Computed values

* HfZr₂Ti₂N₅ (Immm), +1% biaxial strain in the (001) plane, other dimensions held: PET-OMat-S (machine-learned potential) strain energy Es 3.969 meV/atom, mean in-plane stress σ∥ (positive = tensile) 5.568 GPa
* PbSnP₂ (P3m1): RPBE+D3 mh* (harmonic average over directions) 0.480 mₑ
* Sn₂GeSiO₈ (I4̄), -0.8% biaxial strain in the (110) plane: revTPSS CBM effective mass 0.21 mₑ
* Pb₂SSe (Pmm2), at 1.5 GPa: PET-OMAD-S (machine-learned potential) (remark: doubtful: it includes the strain energy of another functional's geometry) enthalpy relative to the P4/nmm phase 3.98 meV/atom
* vacancy-ordered double perovskite cesium chlorostannate, +0.75% biaxial strain in the (001) plane: PET-MAD-S 1.6 (machine-learned potential) cell volume per atom 32.1 Å³/atom [lab value: unstrained Cs2SnCl6 (Fm-3m): volume 30.77 Å³/atom (diffraction)]
* B-ditantalum pentoxide (C2/c), +2.25% biaxial strain in the (010) plane: DFT-PBEsol cell volume per atom 12.3 Å³/atom [lab value: unstrained Ta2O5 (Pmmm): volume 12.73 Å³/atom (diffraction)]
* VZr₂N₃ (P3̄m1): LAK (remark: doubtful: it includes the strain energy of another functional's geometry) E_form -1.52 eV per atom
* CeB6 (Pm-3m): MACE-MPA-0 (machine-learned potential) (remark: without LO-TO splitting) maximum zone-center phonon frequency (no LO-TO splitting) 1317 cm^-1 [lab value: highest zone-centre phonon 1271 cm⁻¹ (single crystal, 300 K, Raman scattering)]
* SrHfO₃ (strontium hafnium oxide) (Cmcm): DFT-PBE unit-cell edge length a 8.179 angstrom, b 8.266 angstrom, lattice parameter c 8.225 angstrom, density 7.504 g/cm³, mean nearest-neighbor separation 2.195 angstrom, minimum first-shell distance around O 2.085 angstrom [lab value: SrHfO3 (orthorhombic perovskite, Pnma): density 7.6 g/cm³]
* In₂Al₂O₃S₃ (R3): DFT-PBE mean density of states in a window of roughly ±0.2 eV centred on EF 0.158 states/eV per atom
* Mg₃Cd₃SeTe₅ (P3m1), +3% shear strain between [11-20] and [1-100]: DFT-PBE CBM effective mass 0.12 mₑ
* Sb₄Se₃Te₃ (P1̄), -1% biaxial strain in the (001) plane: r2SCAN+D3(BJ) cell volume per atom 29.6 Å³/atom
* MgZnO₂ (Pmc2₁), +3% uniaxial strain along [100]: PET-MAD-S 1.6 (machine-learned potential) lowest zone-centre optic mode frequency (negative when imaginary) 104.2 cm^-1
* Co₃RuSiGe (Pm): SevenNet-0 (machine-learned potential) E_form -0.28 eV per atom
* NbWO4 (I-4m2), +1.6% biaxial strain in the (001) plane: DFT-PBE cell volume per atom 11.8 Å³/atom
* Ti5Al3N8 (C2/m): PET-OMat-S (machine-learned potential) lowest zone-centre optic mode frequency (negative when imaginary) 194.7 cm^-1